Calculated properties

| Compound | Space group | System | Functional | Mean atomic volume [Å³/atom] | expt. |
|---|---|---|---|---|---|
| rock-salt SnTe | Fm$\bar{3}$m | - | DFT (LDA) | 30.8 | volume = 31.11 Å³/atom (diffraction) |
| γ-TiAl | P4/mmm | - | DFT-r2SCAN | 16.0 | - |
| ordered CdS$_{0.75}$Te$_{0.25}$ | P3m1 | - | DFT-r2SCAN | 27.7 | - |
| 1T-TiSe$_2$ | - | - | DFT (LDA) | 19.7 | volume = 21.60 Å³/atom (diffraction) |
| ordered Si$_{0.5}$Ge$_{0.25}$Sn$_{0.25}$ | P3m1 | +2.4% isotropic strain within the (10$\bar{1}$0) plane | DFT-PBE | 25.8 | - |
| PbCdSe$_2$ | P3m1 | - | PET-OMAD-S (machine-learned potential) | 32.9 | - |
| K$_2$MoCl$_6$ | Fm$\bar{3}$m | +0.75% isotropic strain within the (111) plane | DFT-PBEsol | 25.5 | unstrained K2MoCl6 (Fm-3m): volume = 26.55 Å³/atom (diffraction) |
| CuIn2PS2 | I-4m2 | - | DFT-PBEsol | 22.3 | - |
| YSc2In2N5 | R3m | -0.75% uniaxial strain along [1-100] | DFT-PBE | 12.7 | - |
| LaRu$_3$Si$_2$ | P6/mmm | under 8 GPa | DFT-PBE | 16.2 | LaRu3Si2 (P63/m) at ambient pressure: volume = 16.55 Å³/atom (diffraction) |
| Pb$_2$SnTiO$_6$ | P4mm | - | SevenNet-0 (machine-learned potential) | 14.9 | - |
| GdN | Fm$\bar{3}$m | - | PET-OMat-S (machine-learned potential) | 15.5 | volume = 15.62 Å³/atom (diffraction) |
| ζ-FeZn$_{13}$ | - | +0.5% isotropic strain within the (001) plane | CHGNet 0.3.0 (machine-learned potential) | 14.7 | unstrained FeZn13 (C2/m): volume = 14.66 Å³/atom (293 K, diffraction) |
| SrGe$_2$ | P6/mmm | - | PET-OMat-S (machine-learned potential) | 26.5 | SrGe2 (P-3m1): volume = 25.11 Å³/atom (diffraction) |
| TaVP | Pnma | - | DFT-PBE | 14.0 | - |
| Na3BiCr2O6 | C2/m | - | PBE+U | 12.4 | - |
| RuGe$_2$ | Cmce | +2% isotropic strain within the (001) plane | DFT-r2SCAN | 16.4 | - |
| tetragonal Nb$_5$Ge$_3$ | - | -1% isotropic strain within the (001) plane | DFT-PBE | 16.8 | - |
| ordered InP$_{0.25}$As$_{0.75}$ | R3m | +1.5% isotropic strain within the (0001) plane | PET-OMat-S (machine-learned potential) | 29.5 | - |
| GaAl$_2$NSb$_2$ | P3m1 | - | DFT-PBE | 23.1 | - |
| ordered In$_{0.5}$Al$_{0.5}$N | P3m1 | - | DFT-PBEsol | 12.9 | - |
| ordered Ga$_{0.5}$Al$_{0.5}$As$_{0.5}$Sb$_{0.5}$ | R3m | - | DFT-r2SCAN | 26.1 | - |
| MnFe$_2$Pd$_4$Ni$_5$ | P4mm | -1.2% isotropic strain within the (110) plane | DFT-PBEsol | 12.1 | - |
| phoenicochroite (CrPb$_2$O$_5$) | - | - | DFT (LDA) | 15.2 | volume = 16.09 Å³/atom (diffraction) |